Q: What does LAK give for PbTl2HgBr4 in C2/m, #12?
A: The reciprocal of the direction-averaged inverse hole effective mass is 0.564 m0.

Task: estimate the rev-vdW-DF2 result for MoWS3Te in P3m1, #156.
Answer: heat of formation -0.72 eV per atom

Q: What does r2SCAN give for Pt3NiSi8 in Pm-3m, #221?
A: The atomic volume is 15.3 Å³/atom.

Q: What does HSE06 give for Ti5Al in P-6m2, #187 (at 10 GPa)?
A: The lowest zone-centre optic mode frequency (negative when imaginary) is 95.02 cm^-1.

Q: What does LDA+SOC give for Be2FrBO3F2 in R32, #155?
A: The calculated VBM–CBM gap is 5.59 eV.

Q: What does DD-r2SCANH give for ZrCa6Se8 in Fm-3m, #225 (-0.75% biaxial strain in the (001) plane)?
A: The calculated smallest valence-to-conduction band gap at the same k-point is 3.129 eV.

Q: What does SOGGA give for Pt2PdSrO6 in Cmmm, #65 (+4.5% biaxial strain in the (100) plane)?
A: The atomic volume is 12.7 Å³/atom.

Task: estimate the r2SCAN+D3(BJ)-ATM result for Bi3SbO2Se4 in Cm (remark: doubtful: it includes the strain energy of another functional's geometry).
Answer: heat of formation -0.67 eV per atom

Task: estimate the HSEsol result for face-centered cubic iridium (+1.6% biaxial strain in the (111) plane).
Answer: calculated VBM–CBM gap 0.00 eV
Experiment gives unstrained Ir (Fm-3m) a band gap of 0 eV (a metal, no gap).

Q: What does PBEsol give for ZnNi2Ga in P4/mmm?
A: The lowest zone-centre optic mode frequency (negative when imaginary) is 156.4 cm^-1.

Task: estimate the rigid-ion Morse (force field) result for Al4GeO8 in C2/m, #12.
Answer: Hill shear modulus 97.64 GPa, VRH Young's modulus 252.1 GPa, ν_VRH 0.291, aggregate compressional wave velocity VP 8.969 km s⁻¹, transverse acoustic velocity vT in polycrystalline form 4.870 km s⁻¹ and elastic-constant Debye temperature TD 761.9 K

Task: estimate the LDA result for HfSnO3 in R3m, #160.
Answer: lowest zone-centre optic mode frequency (negative when imaginary) 122.2 cm^-1

Task: estimate the rVV10 result for Al4SeS3 in Cm, #8.
Answer: lowest zone-centre optic mode frequency (negative when imaginary) 78.36 cm^-1

Task: estimate the HSE06 result for Cd2Pb2SSe3 in Pm, #6.
Answer: atomic volume 25.4 Å³/atom

Task: estimate the HISS result for ZnNi2Sc in Immm, #71.
Answer: calculated VBM–CBM gap 0.00 eV

Task: estimate the r2SCAN result for CdNbPd2 in P4/mmm.
Answer: lowest zone-centre optic mode frequency (negative when imaginary) 97.78 cm^-1